Calculated properties

| crystal | symmetry | system | theory | remark | result | lab value |
|---|---|---|---|---|---|---|
| Co3Si | P63/mmc | Li substituting for Si, 16.7% Li | HSE | doubtful: the cell isn't fully relaxed | N(E) within ~0.4 eV of EF 0.311 states/eV per atom; spin polarization near EF -24.30 %; net spin magnetic moment per cell 33.44 μ_B; largest on-site spin moment 2.023 μ_B | - |
| Cd5BeS3Te3 | Cm | - | WC | - | mean atomic volume 26.7 Å3/atom | - |
| Mg2Fe3P | R-3m | - | GGA-PBEsol | not the ground state | bulk modulus K 140 GPa | - |
| europium dihydride | Pnma | (010) face, 7.3 Å film | HSE | - | CBM depth below vacuum 1.12 eV | - |
| Pd3Se2 | R32 | neutral Se self-interstitial (Se_i), 45-atom cell, Pd-rich | r2SCAN+SOC | doubtful: it includes the strain energy of another functional's geometry | E_f 2.74 eV | - |
| Pd2Ir3CoY8 | Pm | - | vdW-DF-C09 | doubtful: it includes the strain energy of another functional's geometry | formation energy from the elements -0.69 eV per atom | - |
| manganese(II) fluorosulfate | P-3 | - | mTASK | - | magnetization M 0.45 μB/atom | - |
| AgCsPSe3 | P21/c | substitutional Sb on the P site (Sb_P), 1 in 4 | HSE | - | computed maximum bandgap in the neighbourhood of the Fermi energy 2.130 eV; computed HOMO-LUMO gap 2.130 eV | undoped AgCsPSe3 (P21/c): band gap = 2.55 eV (powder, 295 K, diffuse reflectance) |
| Pb3SSeTe | P3m1 | neutral vacant Te site (Va_Te) (site 2 of 2), 36-atom cell, from the pure elements | r²SCAN | - | E_f 2.13 eV | - |
| AgBaSb | P-6m2 | substitutional Sn on the Sb site (Sn_Sb) (site 2 of 2), 1 in 12 | r²SCAN | - | computed HOMO-LUMO gap 0.000 eV | - |
| Mo2RhNi | Pmmm | (110) surface, 6.6 Å film | r²SCAN | - | E_vac − EF 4.95 eV | - |
| FrCrN2 | Fd-3m | Ta substituting for Cr, 1 in 8 | rMS-RPBEl | doubtful: it includes the strain energy of another functional's geometry | substitutional energy -1.68 eV | - |